Simulation summary

ZnCN2 (space group I-42d) | an optimally tuned hybrid with spin-orbit coupling | calculated energy band gap 6.01 eV; vs measured: band gap = 4.32 eV (indirect gap)
Li2Mn2C12O12·2H2O (space group P2_1/c) | DFT-HSE06 | calculated energy band gap 4.19 eV
CuGaSeS (space group I2_12_12_1) | r²SCAN+rVV10 | calculated energy band gap 0.91 eV; vs measured: CuGaSeS (I-42d): optical gap = 1.92 eV (absorption)
RhNb15N16 (space group Fmm2), spin-paired calculation | DFT-r2SCAN | calculated energy band gap 0.00 eV
TiV4W (space group C2/m) | DFT-r2SCAN | calculated energy band gap 0.00 eV
Pd5Te7 (space group C2/m) | DFT-r2SCAN | calculated energy band gap 0.00 eV
Ba2Ag2Se3 (space group R-3m) | an optimally tuned hybrid with spin-orbit coupling | calculated energy band gap 2.72 eV
low-temperature argyrodite Ag9GaSe6 | DFT-HSE06 | calculated energy band gap 0.66 eV
NaCaLuF6 (space group Imm2) | HSEsol | calculated energy band gap 8.97 eV
KCuZrSe3 (space group Cmcm) | DFT-HSE06 | calculated energy band gap 1.01 eV; vs measured: band gap = 0.9 eV (powder, diffuse reflectance)
Ca3V2O8 (space group C2/c) | DFT-HSE06 | calculated energy band gap 5.06 eV; vs measured: Ca3V2O8 (R3c): optical gap = 3.5 eV (fundamental absorption boundary, optical absorption)
Ag3ZnF6 (space group P2_1/c) | DFT-HSE06 | calculated energy band gap 1.63 eV
AgHg2AlTe4 (space group I-42m) | DFT-HSE06 | calculated energy band gap 0.92 eV
ZnIn2SnO6 (space group Ibca) | DFT-HSE06 | calculated energy band gap 2.70 eV
Ag8Cd3HfGe4Te12Se4 (space group Cm) | r²SCAN+rVV10 | calculated energy band gap 0.00 eV
Zr4SiC2 (space group Cmcm) | r²SCAN+rVV10 | calculated energy band gap 0.00 eV